Simulation summary

1. HfN₆W₃Zr₂ [P6̄, #174]: GGA-PBEsol electronic density of states near the Fermi level (within about 0.4 eV) 0.134 states/eV per atom, mixing energy relative to HfWN₂ and ZrWN₂ in the P6̄ structure 8.173 meV atom⁻¹
2. MoReS₂Te₂ [P3m1, #156], Bi substitutional on Te (next to 3 Re), 1 in 8: rSCAN electronic density of states near the Fermi level (within about 0.4 eV) 0.304 states/eV per atom
3. Co₃NiSi₄ [R3, #146], Al substitutional on Si (next to 6 Co, 1 Ni and 6 Si), 25% Al: GGA-PBEsol (remark: doubtful: the average over energy may be far from the value at the Fermi level itself, and can even change the other way) electronic density of states near the Fermi level (within about 0.4 eV) 0.441 states/eV per atom
4. FeNi₄Ru₃ [R3̄m, #166], Co substitutional on Ni (next to 6 Ni and 6 Ru), 25% Co: GGA-PBE electronic density of states near the Fermi level (within about 0.4 eV) 1.365 states/eV per atom, spin polarisation near the Fermi level -15.53 %, total spin moment per cell 5.845 μ_B, maximum local spin moment 2.648 μ_B
5. N₂TiZr [R3̄m, #166], neutral O interstitial, 32-atom cell: DFT-LDA electronic density of states near the Fermi level (within about 0.4 eV) 0.321 states/eV per atom
6. Al₂CuNi [Cm, #8]: PW91 electronic density of states near the Fermi level (within about 0.4 eV) 0.263 states/eV per atom
7. WHf3Se8 [Pmm2], Br substituting for Se (site 2 of 4), 1 in 16: r2SCAN+D3(BJ) electronic density of states near the Fermi level (within about 0.4 eV) 0.465 states/eV per atom
8. Ti2MnCo [Fm-3m], neutral Ti-on-Mn antisite, 32-atom cell: r2SCAN+rVV10 electronic density of states near the Fermi level (within about 0.4 eV) 0.555 states/eV per atom
9. C₂TaV [R3̄m, #166], neutral vacancy on the Ta sublattice, 28-atom cell: r2SCAN+rVV10 electronic density of states near the Fermi level (within about 0.4 eV) 0.358 states/eV per atom
10. AlBMo MAB phase, Cd substitutional on Al, 1 in 10: GGA-PBEsol electronic density of states near the Fermi level (within about 0.4 eV) 0.225 states/eV per atom
11. MgRuO3 [R3c]: DFT-LDA electronic density of states near the Fermi level (within about 0.4 eV) 0.817 states/eV per atom, maximum local spin moment 0.000 μ_B
12. AgCs₂F₆Rb [Fm3̄m, #225]: GGA-PBEsol (remark: doubtful: the average over energy may be far from the value at the Fermi level itself, and can even change the other way) electronic density of states near the Fermi level (within about 0.4 eV) 0.542 states/eV per atom
13. MoS₂Se₂Ta [P3m1, #156], neutral Se-on-S antisite defect (next to 3 Ta), 24-atom cell: optB88-vdW (remark: doubtful) electronic density of states near the Fermi level (within about 0.4 eV) 0.353 states/eV per atom
14. CoPd [R3̄m, #166], neutral vacancy on the Co sublattice, 32-atom cell: GGA-PBEsol electronic density of states near the Fermi level (within about 0.4 eV) 1.199 states/eV per atom, spin polarisation near the Fermi level -68.58 %, total spin moment per cell 32.32 μ_B, maximum local spin moment 1.902 μ_B
15. B₄C₄LuY [P4/m, #83], neutral vacancy on the C sublattice, 40-atom cell: r²SCAN electronic density of states near the Fermi level (within about 0.4 eV) 0.168 states/eV per atom
16. CNTi₂ [I4₁/amd, #141], O substitutional on N, 1 in 8: r²SCAN electronic density of states near the Fermi level (within about 0.4 eV) 0.296 states/eV per atom
17. NaFe4Sb12 [Im-3]: r²SCAN electronic density of states near the Fermi level (within about 0.4 eV) 0.384 states/eV per atom, spin polarisation near the Fermi level -76.40 %, maximum local spin moment 1.118 μ_B [experimental value: ordered moment 0.25 μB (for Fe)]
18. C₂N₃Nb₃W₂ [P3m1, #156], B substitutional on C (site 1 of 2), 25% B: r²SCAN electronic density of states near the Fermi level (within about 0.4 eV) 0.223 states/eV per atom
19. AlCuO₆Sn₂ [R3, #146], Cd substitutional on Al, 1 in 4: GGA-PBE electronic density of states near the Fermi level (within about 0.4 eV) 0.208 states/eV per atom
20. fluorite-type CoSi₂ [Fm3̄m, #225]: DFT-LDA electronic density of states near the Fermi level (within about 0.4 eV) 0.346 states/eV per atom
21. GeNi₃PtSi [P3m1, #156], Pd substitutional on Pt (10-fold site), 16.7% Pd: GGA-PBEsol electronic density of states near the Fermi level (within about 0.4 eV) 0.489 states/eV per atom
22. CuGaS₂ [Pmn2₁, #31], neutral vacancy on the Cu sublattice, 32-atom cell: DFT-LDA electronic density of states near the Fermi level (within about 0.4 eV) 0.122 states/eV per atom
23. Hf5C3N2 [R-3m], neutral Hf vacancy (next to 6 N), 30-atom cell: r²SCAN electronic density of states near the Fermi level (within about 0.4 eV) 0.089 states/eV per atom
24. delta-HfN: DFT-LDA electronic density of states near the Fermi level (within about 0.4 eV) 0.289 states/eV per atom